Calculations on Cu1 Ge1 Lu3 Se7 [P6$_{3}$, no. 173] with perturbation theory (r²SCAN) yield an optical dielectric constant (AMSET input) of 8.7. Calculations on Ca1 Fe6 Ga6 [Immm, no. 71] with r²SCAN yield a bulk modulus of 110 GPa. Calculations on MgAgAs-type TiPtGe with an optimally tuned hybrid (PBE-based, with a spin-orbit correction) yield an excess of the minimum direct energy gap over E$_{g}$ as predicted by the optimally tuned hybrid of 0.99 eV. Calculations on a (116)-oriented surface of Cd1 Cs1 Cu1 S2 [I-4m2, no. 119] with r²SCAN yield a surface energy of 0.2 J m-2. Calculations on a (11-20)-oriented surface of La3 Rh1 S7 Zn1 [P6$_{3}$, no. 173] with r²SCAN yield a surface energy of 0.8 J m-2. With r²SCAN, we obtain for a (010)-oriented surface of Ga3 Li1 Mg3 [Cmcm, no. 63] a workfunction of 3.6 eV. Calculations on As1 La3 S6 [Cmc2$_{1}$, no. 36] with r²SCAN+rVV10 yield an E$_{form}$ of -1.9 eV/atom. With linear response in r²SCAN, we obtain for B1 C1 Dy2 [C2/m, no. 12] an EPC constant λ of 0.37. With r²SCAN, we obtain for N1 Y2 [R-3m, no. 166] a relative width of the superconducting gap distribution on the Fermi surface in r2SCAN, with any spin-orbit coupling correction of 56 %, a clean-limit London penetration depth (r2SCAN, with any spin-orbit correction) of 70 nm, a r2SCAN superconducting coherence length in the clean limit, including any spin-orbit correction of 285 nm, a λ × mean-squared phonon energy from r2SCAN (SOC correction included, if any) of 373 meV² and a r2SCAN logarithmically averaged phonon energy ħω_log, with the spin-orbit coupling correction if any of 22.6 meV. Calculations on MgSnAsP [I212121] with a fit to the RPA's screening (on r²SCAN's bands) yield a screening wavenumber of 1.15 Å⁻¹. With r²SCAN, we obtain for YO (yttrium monoxide) [R-3m, no. 166] a ρ(300 K) for 8 nm × 8 nm wire (r2SCAN, SOC-corrected where applicable) of 59.9 μΩ·cm, an electron Drude lifetime τ$_{D}$ at T = 300 K from r2SCAN, with spin–orbit correction if any of 27.5 fs, a Ziman resistivity ρ$_{e}$-ph at T = 77 K of 6.57 μΩ·cm, a r²SCAN intraband plasma frequency with spin-orbit coupling correction, if any of 2.08 eV, a d ln ρ$_{e}$-ph/dT at T = 300 K (r2SCAN, SOC-corrected where applicable) of 0.372 % per K and a resistivity anisotropy ρ$_{max}$/ρ$_{min}$ (r2SCAN, with any spin-orbit correction) of 12.33. With r²SCAN+rVV10, we obtain for a (10-1)-oriented surface of K1 Sb1 Se2 [P-1, no. 2] a surface energy of 0.3 J m-2. Calculations on Co4 Fe3 Ge2 [P-3m1, no. 164] with r²SCAN yield a G of 93 GPa and an elastic modulus of 239 GPa. With r²SCAN+U, we obtain for Ce3 O6 V1 [R-3, no. 148] a V/N of 15 Å3/atom. With r²SCAN, we obtain for SiTe [R3m] (carriers: holes, per-atom: 0.1) a superconducting T$_{c}$ at 0.1 holes/atom (r2SCAN) of 1.4 K, a r2SCAN superconducting transition temperature from anisotropic theory with 0.1 holes per atom of 1.5 K, a r2SCAN λ$_{ep}$ at a hole doping of 0.1 h⁺/atom of 0.48 and an Allen–Dynes log-average phonon frequency (0.1 holes/atom, r2SCAN) of 12.9 meV. Calculations on K2PtSe2 [Immm] with HSE06 yield a calculated electronic band gap of 2.0 eV. Calculations on Ba$_{2}$CaWO$_{6}$ (barium calcium tungstate) [I4/m, no. 87] with r²SCAN yield a V/N of 15 Å3/atom. Measurements on it find a volume of 14.76 Å³/atom (diffraction). Calculations on Hf2 N1 S1 [P6$_{3}$/mmc, no. 194] with r²SCAN yield an E$_{form}$ of -1.7 eV/atom. With anisotropic Eliashberg theory in r²SCAN, we obtain for Ge1 Si1 Ti1 [Cmcm, no. 63] an anisotropic Migdal–Eliashberg critical temperature T$_{c}$ (r²SCAN, SOC-corrected where applicable) of 0.0 K. With G0W0 from r²SCAN, we obtain for D023 zirconium trialuminide a G0W0 electron lifetime at 2 eV of 13.2 fs, a λ$_{IMFP}$ of electrons at an energy of 2 eV (G0W0) of 6.9 nm, a λ$_{IMFP}$ of electrons at an energy of 5 eV (G0W0) of 1.1 nm, a quasihole lifetime at 2 eV from one-shot GW of 11.0 fs and a G0W0 hole inelastic mean free path at 2 eV of 5.5 nm. Calculations on ordered Ba$_{0.8}$Ca$_{0.2}$TiO$_{3}$ [P4/mmm, no. 123] with r²SCAN yield a magnetic moment of 0.0 Bohr magnetons per atom. With r²SCAN with the coupling to phonons, we obtain for Mo3 N1 P2 Zr3 [P-62m, no. 189] a Sommerfeld constant from r2SCAN with any spin-orbit coupling correction included of 10.31 mJ/(mol K²). Calculations on Zn3Cr3O8 [R-3m] with r²SCAN yield a magnetic moment of 0.6 Bohr magnetons per atom. With r²SCAN, we obtain for Ba1 C6 [P6$_{3}$/mmc, no. 194] a TDDFT absorption depth at 30.4 nm of 35.2 nm, a TDDFT absorption depth at 58.4 nm of 5.5 nm, a TDDFT reflectance at 30.4 nm of 1.27 % and a TDDFT reflectance at 58.4 nm of 17.1 %. Calculations on Hf1 N6 Sc5 [C2/m, no. 12] with r²SCAN yield a magnetic moment of 0.0 Bohr magnetons per atom. With HSE06, we obtain for Ag3 In1 O8 P2 [C2/m, no. 12] a calculated lowest direct bandgap of 3.37 eV. Calculations on a (111)-oriented surface of Bi1 Ca2 O4 [Pbam, no. 55] with r²SCAN yield a surface energy of 0.7 J m-2. Calculations on CdTe (cadmium telluride) [R3m, no. 160] (temperature: 300) with Boltzmann equation in r²SCAN yield a mean phonon thermal conductivity at 300 K calculated with the r2SCAN functional of 4.27 W m⁻¹ K⁻¹, a smallest principal value of the lattice thermal conductivity tensor at 300 K from the Boltzmann transport equation with r²SCAN of 4.17 W m⁻¹ K⁻¹, a ratio of κ$_{L}$ in the most conductive direction to that in the least conductive at 300 K (Boltzmann transport, r²SCAN) of 1.08, a r2SCAN BTE mode-averaged phonon linewidth normalized by frequency at 300 K of 2.66 % and a relative coherence contribution to the lattice thermal conductivity at 300 K (BTE, r2SCAN) of 3.04 %. Experimentally, CdTe (F-43m) has a thermal conductivity of 6.3 W/(m K). Calculations on Bi2 La2 Rh3 [I2$_{1}$3, no. 199] with r²SCAN+rVV10 yield a magnetic moment of 0.0 Bohr magnetons per atom. Calculations on CrSBr (chromium sulfide bromide) [F-43m, no. 216] with r²SCAN yield a magnetic moment of 1.0 Bohr magnetons per atom. Experimentally, CrSBr (orthorhombic layered van der Waals, Pmmn) has a saturation moment per atom of 0.9167 μB (single crystal, in a saturating field, magnetization). With HSE06, we obtain for Ga1 O6 Pr3 [Cmc2$_{1}$, no. 36] (remark: 4f levels left out) a calculated lowest direct bandgap of 5.44 eV. Calculations on smirnite (Bi$_{2}$O$_{2}$(TeO$_{3}$)) with PBE0 (remark: without LO-TO splitting) yield a highest-frequency Γ mode without LO–TO splitting of 793 cm^-1. As measured, Bi2O2(TeO3) (Aem2) has a highest zone-centre phonon of 762 cm⁻¹ (nanostructure, 20 nm, Raman).